First-principles data

Within r2SCAN+U, K3Mn2Cl7 (I4/mmm) is found to have a calculated minimum direct band gap of 4.78 eV.
Within r2SCAN+U+rVV10, cesium tetrachloromanganate(II) (Cs2MnCl4) (I4/mmm) is found to have a net magnetization of 0.00 μB per atom.
MnAl (Pnma) was studied in r²SCAN, where its largest local moment equals 3.24 μ_B and its magnitude of the spin polarization at the Fermi level equals 28 %. Experimentally, MnAl (τ, P4/mmm) has an ordered moment of 1.94 μB (for Mn).
MgMnSi (P4/nmm) was studied in r²SCAN, where its cell volume per atom equals 16.7 Å³/atom.
Mn2Ni3Ge (I4/mmm) was studied in GGA-PBE, where its cell volume per atom equals 12.1 Å³/atom.
AlV2O4 (Fd-3m) was studied in r²SCAN, where its strain ε of the best symmetry-retaining coincidence lattice with Fe(001) equals 1.7 %, its area of the smallest cell lattice-matched to iron (001) to within 2% equals 33 Å², its in-plane strain for the best simple symmetry-conserving match to the iron (001) substrate equals 1.7 % and its misfit strain for the best simple lattice match to Fe(001) equals 1.7 %.
Within r2SCAN+U, trirutile iron tellurate is found to have a largest local moment of 4.02 μ_B, a μ_0M of 0.00 T and a ferromagnetic stabilization energy relative to the lowest competing magnetic order of -85 meV per magnetic atom. Experimentally, it has an ordered moment of 4.19 μB (for Fe, 4.2 K).
LaMnAsO (R-3m) was studied in r2SCAN+rVV10, where its E_f equals -2.13 eV atom⁻¹.
Ba2TcO4 (I4/mmm) was studied in r²SCAN, where its ρ equals 6.67 g/cm3, its E_compound − E_competing phases equals -25 meV atom⁻¹ and its cohesive energy equals 5.67 eV atom⁻¹.
Within r²SCAN, LaCoFeO6 (P312) is found to have a calculated minimum direct band gap of 0.82 eV.
calcite-type iron borate (R-3c) was studied in r2SCAN+U, where its cell volume per atom equals 9.0 Å³/atom. Experiment gives it a volume of 8.95 Å³/atom (diffraction).
barium zinc tungstate (Ba2ZnWO6) (Fm-3m) was studied in r²SCAN, where its cell volume per atom equals 13.4 Å³/atom. Experiment gives it a volume of 13.37 Å³/atom (diffraction).
Within r²SCAN, calcite-type aluminum orthoborate (R-3c) is found to have a cell volume per atom of 7.9 Å³/atom. Measurements on it find a volume of 7.91 Å³/atom (diffraction).
CsCaBi (P4/nmm) was studied in r²SCAN, where its strain ε of the best symmetry-retaining coincidence lattice with Si(001) equals 1.4 %, its area of the smallest cell lattice-matched to silicon (001) to within 2% equals 30 Å² and its misfit strain for the best simple lattice match to Si(001) equals 1.4 %.
Within r²SCAN, europium iron arsenide (EuFe2As2) (I4/mmm) is found to have a cell volume per atom of 19.1 Å³/atom. In the lab, it shows a volume of 18.50 Å³/atom (diffraction).
aluminum oxyfluoride (AlOF) (I4/mmm) was studied in r²SCAN, where its calculated band gap E_g equals 7.07 eV.